Calculated properties

Rb2NiCl5 in I4mm; HSE; length of lattice vector a 7.195 Å; unit cell dimension c 9.564 Å
Ga4Al2AsSb5 in C2; PET-OMAD-S (machine-learned potential); Debye temperature from elastic wave velocities 258.8 K
dihafnium nitride (Hf₂N) in #164, (101̄0) surface plane, 8.3 Å film; r2SCAN+SOC; work function 3.71 eV
Hf2SnSSe5 in Cm, Sb substituting for Se (site 3 of 3), 1 in 30; r2SCAN+D3(BJ); length of lattice vector a 6.569 Å; cell length b 11.48 Å; unit cell dimension c 6.177 Å; average of the 3 shortest interatomic distances from the doping site 2.583 Å; change in average atomic volume 1.469 %
D022 vanadium trialuminide, substitutional Y on the vanadium site, 1 in 9; HSE; substitutional energy 1.70 eV
AuVTi₂ in #131; optPBE-vdW; DOS within ~0.4 eV of EF 1.075 states/eV per atom
Sc5Ga2Si in Fmmm, neutral Ga-on-Sc antisite (14-fold site), 32-atom cell; HSE; DOS within ~0.4 eV of EF 0.628 states/eV per atom
beta-mercuric sulfide in #216, substitutional O on the S site, 3.7% O; r²SCAN; length of lattice vector a 5.902 Å; average of the 4 shortest interatomic distances from the doping site 2.306 Å; change in average atomic volume -1.330 %
Bi₂Ni₄Sb₂As₃P in #1; PET-OMat-S (machine-learned potential); E_f -0.14 eV per atom
TaTi₂B₆ in #191; GGA-PBEsol; DOS within ~0.4 eV of EF 0.218 states/eV per atom
SnZnRh₄Sc₂ in #166, (101̄0) surface plane, 6.4 Å film; r²SCAN; work function 3.92 eV
InAgSr₆ in #12, neutral native In interstitial, 32-atom cell; GGA-PBEsol; DOS within ~0.4 eV of EF 0.944 states/eV per atom
Mg3Ga2Si3N8 in P-4, Sn substituting for Ga (site 1 of 2), 1 in 4; HSE; calculated largest gap near EF 3.844 eV; calculated highest occupied to lowest unoccupied eigenvalue gap 0.000 eV
IrLaSbO₆ in #149; r²SCAN (remark: doubtful: the cell's symmetry or starting geometry may have kept it from a lower structure); DOS within ~0.4 eV of EF 0.397 states/eV per atom; near-EF spin polarization -70.36 %
Hf3Zr3RuS in P1; PET-OMat-S (machine-learned potential); incompressibility 116 GPa
ZnAu₅Sr, slab model of the (100) surface, about 11 Å thick, with Pd for the outermost Au; HSE; calculated band-gap energy 0.00 eV
rubidium superoxide (RbO₂) in #15, (010) surface plane, 9.0 Å film; r2SCAN+D3(BJ); work function 3.81 eV
SnLa₅Ge₂ in #69, neutral O at an interstitial site, 32-atom cell, from the pure elements; DFT-LDA (remark: doubtful: it includes the strain energy of another functional's geometry); defect formation enthalpy ΔHf -6.30 eV
MnRbP in #129; GGA-PBEsol (remark: doubtful: the run may have ended in a false, metastable or unconverged electronic or spin state); length of lattice vector a 3.771 Å [experimental value: a = 4.284 Å (292 K, neutron powder diffraction)]
ScTiPd6 in P4/mmm; HSE (remark: doubtful); DOS within ~0.4 eV of EF 0.289 states/eV per atom
ceria (CeO2) in Fm-3m, (111) surface, 6.2 Å film; r2SCAN+SOC; VBM depth below vacuum 6.47 eV [experimental value: CeO2 (Fm-3m): ionisation energy = 7.55 eV (film, (111) face, photoelectron spectroscopy)]
ZrIn2Al in I4/mmm, (100) surface, 8.2 Å film; r2SCAN+D3(BJ) (remark: doubtful); DOS within ~0.2 eV of EF 0.679 states/eV per atom
Au₂Ho in #139, (001) surface plane, 4.5 Å film; HSE; net magnetic moment μ 1.41 μB/atom
Ni₂CoMo in #139, neutral H at an interstitial site, 36-atom cell; r²SCAN; DOS within ~0.4 eV of EF 0.981 states/eV per atom
Ru2NiCu in P4/mmm, (110) surface, 9.0 Å film; r²SCAN; surface energy σ 2.62 J/m²
Ga₅PAs₂Sb₂ in #119, (100) surface plane, 6.2 Å film; SevenNet-0 (machine-learned potential); surface energy σ 0.45 J/m²
BaTa2O6 in P-31m; MS2 (remark: doubtful: it includes the strain energy of another functional's geometry); E_f -3.00 eV per atom
Mo₃KTe₃ in #176; HSE; E_f -0.59 eV per atom
BaCu2In in P63/mmc, (10-10) surface, 3.9 Å film; MACE-MPA-0 (machine-learned potential); surface energy σ 0.78 J/m²
CrCs₂F₆, slab model of the (110) surface, about 13 Å thick; GGA-PBEsol; length of lattice vector a 6.294 Å; cell length b 8.902 Å; avg. NN distance rNN 2.103 Å; thickness d from the bottommost to the topmost atom 11.77 Å
GaCoGe in #129, (100) surface plane, 3.9 Å film; HSE (remark: doubtful: it includes the strain energy of another functional's geometry); surface energy σ 1.19 J/m²
Zr₃S₄Se₂ in #164, substitutional vanadium on the Zr site (next to 6 S), 16.7% V; r²SCAN; net spin magnetization integrated over the cell 1 Bohr magnetons; largest on-site spin moment 1.569 Bohr magnetons